First-principles data

Within GGA-PBEsol, RuPdSi$_2$ [No. 123] is found to have a volume of 13.1 Å³/atom. Within GGA-PBEsol, ScPd2Ga [Fm-3m] is found to have a bulk modulus of 146 GPa. Within MACE-MPA-0 (machine-learned potential), SnSi$_3$ [No. 42] (-0.5% (001) biaxial strain) is found to have an energy relative to the unstrained cell of 0.365 meV/atom and a mean in-plane stress, positive in tension of -0.467 GPa. perovskite KMgF3 [Pm-3m] (+2.4% biaxial strain in the (001) plane, other dimensions held) was studied in HSE, where its computed smallest direct gap equals 9.452 eV. In experiments on VNb (alloy, Im-3m), the bulk modulus is 153.8 GPa (from elastic constants measured by in-situ neutron diffraction). VNb [No. 221] was studied in GGA-PBE, where its bulk modulus equals 172 GPa. B2 CuSc was studied in LDA, where its density of states within about 0.2 eV of the Fermi level equals 0.633 states/eV per atom and its mean Fermi velocity equals 5.068 10⁵ m/s. Within GW (G₀W₀@PBEsol), ScGaN$_2$ [No. 156] (using the ScInN$_2$ cell parameters) is found to have a computed band gap of 2.15 eV. Within GGA-PBE, B2 ZrRu [No. 221] (8 GPa) is found to have a density of states within about 0.2 eV of the Fermi level of 0.306 states/eV per atom, a mean Fermi velocity of 7.025 10⁵ m/s, a Drude plasma energy (mean over directions) of 5.014 eV and a resistivity times mean free path, ρλ (mean over directions) of 15.42 10⁻¹⁶ Ω m². lanthanum oxide chloride [No. 129] (3 GPa) was studied in PBEsol+D3, where its electron effective mass equals 0.63 m_e. Within PET-OMAD-S (machine-learned potential), O3-sodium cobalt oxide is found to have an elastic constant C44 of 74.06 GPa, a Poisson's ratio (Hill average) of 0.265, a longitudinal speed of sound in a polycrystal of 7.220 km/s, a transverse speed of sound in a polycrystal of 4.085 km/s and an elastic Debye temperature of 643.2 K. Within revPBE, TiNbMoAl [F-43m] (on the lattice of TiNbMoRu) (remark: doubtful) is found to have a density of states within about 0.2 eV of the Fermi level of 0.341 states/eV per atom. Within revPBE+D3(BJ), Ca$_4$SO$_3$ [No. 221] is found to have an electron effective mass of 0.51 m_e. sodium azide [No. 166] was studied in PBEsol+D3(BJ), where its hole mass (harmonic mean over directions) equals 2.173 m_e. Within GFN1-xTB (tight binding), carborundum [No. 187] (-1% (0001) biaxial strain) (remark: doubtful: it relaxed to a cell whose proportions differ from the given one's by over 8%) is found to have an energy relative to the unstrained cell of 6.409 meV/atom and a mean in-plane stress, positive in tension of -6.579 GPa. ScInN$_2$ [No. 160] (5 GPa) was studied in PET-MAD-S 1.6 (machine-learned potential), where its mean lattice thermal conductivity at 300 K equals 64.20 W/(m K), its lattice thermal conductivity across the c axis at 300 K equals 74.41 W/(m K), its lattice thermal conductivity along the c axis at 300 K equals 43.78 W/(m K) and its mean lattice thermal conductivity at 300 K with a single isotope of each element equals 64.52 W/(m K). Within GGA-PBEsol, rock-salt LaSe [Fm-3m] (remark: without LO-TO splitting) is found to have a highest zone-center phonon of 188 cm-1.